{"formula": "PdSi2", "sg": "Fm-3m, no. 225", "xc": "LAK", "N(E) within ~0.2 eV of EF [states/eV per atom]": 0.286, "⟨vF⟩ [10⁵ m/s]": 8.186}
{"formula": "BaO6Ru2", "sg": "P-31m, no. 162", "xc": "revTPSS", "N(E) within ~0.2 eV of EF [states/eV per atom]": 0.596}
{"formula": "Nb3W5", "sg": "Pm, no. 6", "xc": "DFT (PBEsol)", "N(E) within ~0.2 eV of EF [states/eV per atom]": 0.765, "shear modulus (VRH average) [GPa]": 76.87, "isotropic Young's modulus in the Voigt–Reuss–Hill (VRH) scheme [GPa]": 209.9, "Hill-averaged Poisson ratio": 0.365, "polycrystalline longitudinal elastic wave velocity vl [km/s]": 4.916, "polycrystalline transverse sound velocity [km/s]": 2.266}
{"formula": "Cu2MoBr6", "sg": "R-3", "case": "+2.4% biaxial strain in the (0001) plane", "xc": "optB86b-vdW", "N(E) within ~0.2 eV of EF [states/eV per atom]": 0.525, "spin polarization near EF [%]": 99.33, "highest spin magnetic moment among all atomic sites [Bohr magnetons]": 1.802}
{"formula": "MoN4Ti2V", "sg": "P3m1, no. 156", "case": "on the lattice of Cr2MoVN4", "xc": "LAK", "N(E) within ~0.2 eV of EF [states/eV per atom]": 0.622}
{"formula": "Y4RuCu3", "sg": "P4/mmm", "xc": "DFT-LDA", "N(E) within ~0.2 eV of EF [states/eV per atom]": 0.625}
{"formula": "D019 Co3W", "sg": "P6_3/mmc, no. 194", "case": "+3% biaxial strain in the (10-10) plane, other dimensions held", "xc": "optB88-vdW", "N(E) within ~0.2 eV of EF [states/eV per atom]": 0.810, "spin polarization near EF [%]": -9.30, "highest spin magnetic moment among all atomic sites [Bohr magnetons]": 0.422}
{"formula": "MoNiRh", "sg": "P6_3/mmc, no. 194", "xc": "hybrid DFT (HSE06)", "N(E) within ~0.2 eV of EF [states/eV per atom]": 0.532, "spin polarization near EF [%]": 20.76, "highest spin magnetic moment among all atomic sites [Bohr magnetons]": 0.666}
{"formula": "BiCd4P2Rb", "sg": "R-3m, no. 166", "xc": "rev-vdW-DF2", "N(E) within ~0.2 eV of EF [states/eV per atom]": 0.161}
{"formula": "Al2Cu3Ir", "sg": "Cmmm, no. 65", "xc": "vdW-DF3-opt2", "N(E) within ~0.2 eV of EF [states/eV per atom]": 0.444}
{"formula": "NbNi2", "sg": "P6/mmm", "xc": "hybrid DFT (HSE06)", "N(E) within ~0.2 eV of EF [states/eV per atom]": 0.861, "⟨vF⟩ [10⁵ m/s]": 4.842, "shear modulus (VRH average) [GPa]": 21.02, "isotropic Young's modulus in the Voigt–Reuss–Hill (VRH) scheme [GPa]": 61.01, "second-order elastic constant C11 [GPa]": 272.7, "second-order elastic constant C12 [GPa]": 233.9}
{"formula": "IrNiSn4", "sg": "P4/mmm, no. 123", "xc": "OFR2", "N(E) within ~0.2 eV of EF [states/eV per atom]": 0.325}
{"formula": "Ga5NAs4", "sg": "R3m", "xc": "DFT-LDA", "N(E) within ~0.2 eV of EF [states/eV per atom]": 0.073}
{"formula": "Al2In2NSb3", "sg": "P-4m2, no. 115", "xc": "DFT (PBEsol)", "N(E) within ~0.2 eV of EF [states/eV per atom]": 0.184, "shear modulus (VRH average) [GPa]": 21.05, "isotropic Young's modulus in the Voigt–Reuss–Hill (VRH) scheme [GPa]": 56.55, "second-order elastic constant C11 [GPa]": 86.97, "second-order elastic constant C12 [GPa]": 49.51, "second-order elastic constant C13 [GPa]": 48.14}
{"formula": "rhombohedral lanthanum ferrite", "case": "at 7.5 GPa", "measured": "LaFeO3 (Pnma) at ambient pressure: ordered moment 4 μB (for Fe, 290 K, neutron powder diffraction)", "xc": "PBEsol+SOC", "N(E) within ~0.2 eV of EF [states/eV per atom]": 0.608, "highest spin magnetic moment among all atomic sites [Bohr magnetons]": 2.803, "maximum absolute local orbital moment [Bohr magnetons]": 0.062}
{"formula": "BaMgCu", "sg": "P4/nmm", "case": "on the lattice of BaMgAu", "xc": "DFT-LDA", "N(E) within ~0.2 eV of EF [states/eV per atom]": 0.794}
{"formula": "MgPt2ScSr", "sg": "I-4m2, no. 119", "case": "on the lattice of SrMgTiPt2", "xc": "LDA+SOC", "N(E) within ~0.2 eV of EF [states/eV per atom]": 0.467}
{"formula": "Au2Cu2SbSn", "sg": "I4mm, no. 107", "case": "+2% biaxial strain in the (001) plane, other dimensions held", "xc": "hybrid DFT (HSE06)", "N(E) within ~0.2 eV of EF [states/eV per atom]": 0.248, "average in-plane stress (σxx + σyy)/2 (tensile > 0) [GPa]": 3.458}
{"formula": "HfMoZr", "sg": "P3m1, no. 156", "xc": "DFT (r2SCAN)", "N(E) within ~0.2 eV of EF [states/eV per atom]": 0.939, "direction-averaged Drude plasma frequency [eV]": 4.657, "ωp (basal plane) [eV]": 3.358, "free-carrier plasma energy in the c direction [eV]": 6.521, "direction-averaged resistivity scaling figure of merit (ρ0λ) [10⁻¹⁶ Ω m²]": 10.59, "ρλ figure of merit for basal-plane transport [10⁻¹⁶ Ω m²]": 18.32}
{"formula": "Ag2CuSiTe4", "sg": "I-42m, no. 121", "case": "+3% uniaxial strain along [001], other dimensions held", "xc": "DFT (r2SCAN)", "N(E) within ~0.2 eV of EF [states/eV per atom]": 0.492, "E_strained − E_unstrained [meV per atom]": 5.551, "uniaxial stress (+ tensile, − compressive) [GPa]": 2.043}
{"formula": "Zr2TaC2", "sg": "C2/c", "xc": "DFT (PBEsol)", "N(E) within ~0.2 eV of EF [states/eV per atom]": 0.397, "shear modulus (VRH average) [GPa]": 129.7, "isotropic Young's modulus in the Voigt–Reuss–Hill (VRH) scheme [GPa]": 317.6, "Hill-averaged Poisson ratio": 0.225, "polycrystalline longitudinal elastic wave velocity vl [km/s]": 6.403, "polycrystalline transverse sound velocity [km/s]": 3.815}
{"formula": "half-Heusler MgPtSb", "sg": "F-43m, no. 216", "case": "-1% biaxial strain in the (110) plane", "xc": "DFT (PBEsol)", "N(E) within ~0.2 eV of EF [states/eV per atom]": 0.405, "⟨vF⟩ [10⁵ m/s]": 8.041, "E_strained − E_unstrained [meV per atom]": 2.021, "average in-plane stress (σxx + σyy)/2 (tensile > 0) [GPa]": -1.649}
{"formula": "RuV5", "sg": "Cmmm, no. 65", "xc": "vdW-DF2", "N(E) within ~0.2 eV of EF [states/eV per atom]": 0.988}
{"formula": "Ca3AgGa2", "sg": "P4/mmm", "xc": "DFT (PBEsol)", "N(E) within ~0.2 eV of EF [states/eV per atom]": 0.478, "direction-averaged Drude plasma frequency [eV]": 5.523, "ωp (basal plane) [eV]": 5.825, "free-carrier plasma energy in the c direction [eV]": 4.862, "direction-averaged resistivity scaling figure of merit (ρ0λ) [10⁻¹⁶ Ω m²]": 12.71, "ρλ figure of merit for basal-plane transport [10⁻¹⁶ Ω m²]": 11.16}